Computed values

DFT (LDA) run on Sc₃BiSe₂Te₃S, ultrathin sheet (remark: doubtful) finished: E_vac − E_VBM = 6.07 eV
DFT-PBEsol run on AlBN2 [Pmc21], (010) surface, 15.1 Å film finished: E_vac − E_VBM = 5.31 eV
DFT-PBE run on In4AlGaSe6, sheet (remark: doubtful) finished: E_vac − E_VBM = 5.96 eV
HSE06@PBE run on rock-salt CaO [Fm-3m], (110) surface, 8.6 Å film finished: E_vac − E_VBM = 4.79 eV
DFT-PBEsol run on Mo₃S₄Se₂, neutral S_Se (site 2 of 2) in a sheet, cell size N_atoms = 27 (remark: doubtful) finished: E_vac − E_VBM = 5.72 eV
DFT (LDA) run on Sb2Te3 [R-3m], sheet, 3 layers finished: E_vac − E_VBM = 4.67 eV
DFT-PBE run on WSeTe, neutral Se-on-Te antisite in a sheet, 36-atom cell (remark: doubtful) finished: E_vac − E_VBM = 4.79 eV
DFT (LDA) run on rutile tin(IV) oxide, (100) surface plane, 9.5 Å thick layer finished: E_vac − E_VBM = 8.43 eV [measured: SnO2 (rutile, P42/mnm): ionisation energy = 8.5 eV]
rev-vdW-DF2 run on strontiofluorite (strontium difluoride), (111) surface plane, 10.1 Å thick layer finished: E_vac − E_VBM = 7.85 eV [measured: SrF2 (Fm-3m): ionisation energy = 10.96 eV (printed as work function, counted from valence band top)]
DFT (LDA) run on B1 calcium monoselenide, (110) surface plane, 10.5 Å thick layer finished: E_vac − E_VBM = 4.43 eV
DFT-PBEsol run on hafnium(IV) sulfide, ultrathin sheet finished: E_vac − E_VBM = 6.31 eV
DFT-r2SCAN run on AlGa5Te5Se, sheet finished: E_vac − E_VBM = 5.44 eV